Within WC, ScIn2AlO6 (scandium indium aluminum oxide) (R3) is found to have a calculated smallest direct gap of 2.936 eV.

cubic perovskite RbMgF3 (Pm-3m) was studied in HSE06@PBE, where its calculated smallest direct gap equals 9.285 eV.

Within GGA-PBEsol, RbYF4 (R-3m) is found to have a calculated smallest direct gap of 7.162 eV.

Within r²SCAN, YIn4N5 (I4/m) (on the lattice of YSc4N5) is found to have a calculated smallest direct gap of 1.740 eV.

cubic Mg2Sn (at 6 GPa) was studied in GGA-PBE (remark: doubtful: the gap is so narrow that the bands may be crossed or inverted), where its calculated smallest direct gap equals 1.991 eV. As measured, Mg2Sn (Fm-3m) at ambient pressure has a smallest direct gap of 1.2 eV.

Sr2ZrSnO6 (strontium zirconium tin oxide) (Fm-3m) was studied in GGA-PBE, where its calculated smallest direct gap equals 4.214 eV.

Within GGA-PBEsol, In4P3As (R3m) (+2% biaxial strain in the (0001) plane, other dimensions held) (remark: doubtful: the gap is so narrow that the bands may be crossed or inverted) is found to have a calculated smallest direct gap of 0.067 eV.

Ba2PtH6 (barium platinum hydride) (Cmce) was studied in HSE06@PBE, where its calculated smallest direct gap equals 2.465 eV.

A 2D sheet of PtS2 (platinum sulfide) (+4.8% biaxial strain in its plane) was studied in HSE06@PBE, where its calculated smallest direct gap equals 2.080 eV.

Cd6SeSTe4 (P3) (-2.4% uniaxial strain along [1-100]) was studied in GLLB-SC, where its calculated smallest direct gap equals 0.902 eV.

high quartz (SiO2) (-0.75% uniaxial strain along [0001]) was studied in GGA-PBE, where its calculated smallest direct gap equals 5.766 eV. Experiment gives unstrained SiO2 (P42/mnm) an optical gap of 8.75 eV (single crystal, 290 K, optical absorption threshold).

LuTaO4 (lutetium tantalum oxide) (P-4m2) was studied in GGA-PBE, where its calculated smallest direct gap equals 2.740 eV.

8H-SiC (P6_3mc) was studied in HSE06@PBE, where its calculated smallest direct gap equals 3.906 eV. Measurements on SiC (3C, F-43m) find a smallest direct gap of 6.0 eV (298 K).

Within GW (G0W0@PBE), antifluorite Mg2Ge (Fm-3m) is found to have a calculated smallest direct gap of 1.769 eV. Measurements on it find a smallest direct gap of 1.64 eV (antifluorite, E0 transition at k = 0, tentative assignment, electroreflectance).

LaLuO3 (lanthanum lutetium oxide) (P6_3/mmc) was studied in HSE, where its calculated smallest direct gap equals 4.895 eV. Experiment gives LaLuO3 (Pnma) an optical gap of 5.6 eV (at an unstated temperature, on a single crystal).

ordered ZnS0.5Te0.5 (P3m1) (at 1 GPa) was studied in DFT-LDA (remark: doubtful: the gap is so narrow that the bands may be crossed or inverted), where its calculated smallest direct gap equals 0.077 eV.

Within GGA-PBEsol, Sc2YGaSiO8 (Cm) is found to have a calculated smallest direct gap of 3.518 eV.

ordered HTa0.5Nb0.5O3 (R-3) was studied in HSE06@PBE, where its calculated smallest direct gap equals 4.478 eV.

Within SCAN, Na2MoO4 (sodium molybdenum oxide) (Fd-3m) (+2% biaxial strain in the (001) plane) is found to have a calculated smallest direct gap of 4.804 eV. Measurements on unstrained Na2MoO4 (Fd-3m) find an optical gap of 4.57 eV (absorption edge from [F(R)hv]^2 plot, UV-Vis diffuse reflectance).

Within HSE06@PBE, TlGaSTe (Pm) is found to have a calculated smallest direct gap of 0.843 eV.

Within HSE06@PBE, LiZnPS4 (I-4) (at 2 GPa) is found to have a calculated smallest direct gap of 4.130 eV.

GaAs (gallium arsenide) (+1.5% uniaxial strain along [110]) was studied in HSE, where its calculated smallest direct gap equals 0.909 eV. Experimentally, unstrained GaAs (sphalerite, F-43m) has a band gap of 1.43 eV (at Γ).

Within HSE06@PBE, cubic As2O3 is found to have a calculated smallest direct gap of 5.479 eV. When it is measured, the band gap is 4.0 eV (senarmontite type).

Within GGA-PBEsol, BaSrTi2O6 (P4/mmm) (+1.2% biaxial strain in the (100) plane) is found to have a calculated smallest direct gap of 1.969 eV. When BaSrTi2O6 (alloy, Pm-3m) is measured, the smallest direct gap is 3.96 eV (film, optical transmittance).

LaLuAl2O6 (lanthanum lutetium aluminum oxide) (I-42m) (+2% biaxial strain in the (001) plane) was studied in HSE06@PBE, where its calculated smallest direct gap equals 5.829 eV.

Within PBE0, WMoSe4 (P-6m2) (+3% biaxial strain in the (0001) plane) is found to have a calculated smallest direct gap of 2.232 eV. When unstrained WMoSe4 (alloy, P63/mmc) is measured, the smallest direct gap is 1.6 eV (80 K, reflectance).

InB2N3 (Cm) was studied in GW (G0W0@PBE), where its calculated smallest direct gap equals 3.636 eV.

rutile HfO2 (P4_2/mnm) was studied in r²SCAN0, where its calculated smallest direct gap equals 6.771 eV. As measured, HfO2 (phase not stated) has a smallest direct gap of 5.9 eV.

Within HSE06@PBE, SrAs2O6 (P-31m) is found to have a calculated smallest direct gap of 5.564 eV.

K2TeOF4 (Cmcm) (at 10 GPa) was studied in GGA-PBEsol, where its calculated smallest direct gap equals 4.291 eV.

Within GGA-PBE, PbHg4S5 (Imm2) (-2% biaxial strain in the (100) plane) is found to have a calculated smallest direct gap of 0.795 eV.

Within GGA-PBEsol, In4B2As3Sb3 (C2) (remark: doubtful: the gap is so narrow that the bands may be crossed or inverted) is found to have a calculated smallest direct gap of 0.085 eV.